DFT results

Formula	Space group	System	Method	Remark	Result	expt.
trigonal Co₃Cu₄Al	P3m1	-	PBE	doubtful: it includes the strain energy of another functional's geometry	formation energy from the elements 0.1 eV atom⁻¹	-
orthorhombic Sr₃MgHF₇	Amm2	-	SevenNet-0 (machine-learned potential)	without LO-TO splitting	ω_max(Γ) 1098 cm^-1	-
rhombohedral Na₂Cl₃	R3̄c	-	PBEsol	-	electronic density of states near the Fermi level (within about 0.2 eV) 1.034 states/eV per atom	-
trigonal KAgBr₂	P3̄m1	1 GPa	PBE0	-	calculated energy gap 3.8 eV	-
trigonal SrGaAl₂Si	P3̄m1	ε_[11̄00] = +2%, uniaxial	r2SCAN+SOC	-	calculated energy gap 0.0 eV	-
rhombohedral KLaO₂	R3̄m	(101̄0) biaxial strain, ε = +1.2%	LDA	-	strain perpendicular to the (101̄0) plane -0.707 %	-
orthorhombic Sb₂O₃	Fdd2	using the Au₂O₃ cell parameters	PBE	doubtful	nearest-neighbor distance averaged over all atoms 2.011 Å	-
3C-SiC	-	(111) biaxial strain, ε = +3%	PBEsol	-	unit-cell parameter a 4.435 Å; density ρ 3.056 g/cc; nearest-neighbor distance averaged over all atoms 1.891 Å; minimum first-shell coordination distance d_min of C 1.891 Å; distance from C to its farthest first-shell neighbor 1.930 Å; strain perpendicular to the (111) plane -0.611 %	unstrained SiC (fcc, F-43m): a = 4.35 Å; unstrained SiC (β, F-43m): density = 3.2 g/cm³ (powder)
MnFe2Ni3	C2/m	-	PBEsol	-	volume 11 Å³ per atom	-
monoclinic BaCdOSe	Pm	-	r2SCAN	doubtful: it includes the strain energy of another functional's geometry	formation energy from the elements -1.7 eV atom⁻¹	-
YCrO4	I41/a	+2% biaxial strain in the (001) plane	PW91	-	net magnetic moment μ 0.2 Bohr magnetons per atom	-
cubic CoAg	Pm3̄m	-	PBEsol	-	net magnetic moment μ 0.8 Bohr magnetons per atom	-
Pb4Sn3Se7	R-3m	+1% biaxial strain in the (0001) plane	vdW-DF	-	calculated Eg (direct) 0.499 eV	-
Cr3Hf2ZrN6	Amm2	-	PET-OMat-S (machine-learned potential)	-	Voigt–Reuss–Hill shear modulus 112.6 GPa; Young's modulus (Voigt–Reuss–Hill average) 287.9 GPa; ν_VRH 0.279; polycrystalline longitudinal sound velocity 6.392 km s⁻¹; S-wave velocity of the polycrystalline material 3.541 km s⁻¹; Debye temperature from elastic constants 534.5 K	-
CrB-type ThRh	-	-	AM05	-	calculated energy gap 0.0 eV	band gap = 0 eV (B_f, a metal, no gap)
wurtzite AlN	-	+1% strain along [0001], no Poisson relaxation	PBEsol	without LO-TO splitting	ω_max(Γ) 706 cm^-1	AlN (F-43m): highest zone-centre phonon = 646 cm⁻¹ (film, infrared spectroscopic ellipsometry)
Ni4SiGe3	Pm	-0.8% biaxial strain in the (100) plane	LDA	-	electronic density of states near the Fermi level (within about 0.2 eV) 0.272 states/eV per atom; E_strain 1.201 meV atom⁻¹; average in-plane normal stress (+ tensile, − compressive) -1.881 GPa	-
ordered GeS₀.₅Se₀.₅	-	2D form	WC	without LO-TO splitting	ω_max(Γ) 307 cm^-1	-
CsKClI	R3m	+2.25% shear strain between [1-100] and [0001]	PET-MAD-S 1.6 (machine-learned potential)	-	E_strain 0.750 meV atom⁻¹; shear stress 0.253 GPa	-
Hg3Zn3STe5	P3m1	-	MACE-MPA-0+D3(BJ) (machine-learned potential)	-	volume 30 Å³ per atom	-
trigonal ZrTaCN	P3m1	(0001) biaxial strain, ε = -1.5%	PBE	-	strain perpendicular to the (0001) plane 0.807 %	-
cubic PbMoO₃	Pm3̄m	20 GPa	LAK	-	volume 12 Å³ per atom	-
orthorhombic Fe₂CoPtNi₄	Pmmm	-	PBEsol	-	formation energy from the elements -0.1 eV atom⁻¹	-
orthorhombic Co₂PtAl	Pmmm	-	EAM (force field)	-	lowest zone-center optical phonon frequency (negative if imaginary) 106.1 cm^-1	-
Sb₂STe₂	-	2D form, ε_biax = +2.4% in plane	GLLB-SC	-	me* 0.18 m_e	-
trigonal Ga₄N₃As	P3m1	-	PBEsol	doubtful	electronic density of states near the Fermi level (within about 0.2 eV) 0.108 states/eV per atom	-
4H-Si	P6₃/mmc	-	LDA	-	bulk modulus 97 GPa	Si (Fd-3m): bulk modulus = 99.2 GPa
hexagonal MnB₂	P6/mmm	-	PBEsol	not the ground state	electronic density of states near the Fermi level (within about 0.2 eV) 0.317 states/eV per atom; mean carrier speed at the Fermi energy 4.927 10⁵ m/s; spin polarization P close to the Fermi level -2.06 %; largest local spin magnetic moment μ_spin 1.666 Bohr magnetons	ordered moment = 2.6 μB (for Mn, 77 K)
K3TaNb2O9	Cm	-	r2SCAN	-	calculated Eg (direct) 2.756 eV	-
K4NaCl5	C2/m	+2% biaxial strain in the (001) plane, other dimensions held	PBE	-	me* 0.45 m_e	-
CrAsS₄	-	2D form	PBEsol	not the ground state	WF 5.7 eV	-
defect chalcopyrite HgGa₂S₄	-	-	LDA	-	formation energy from the elements -0.7 eV atom⁻¹	-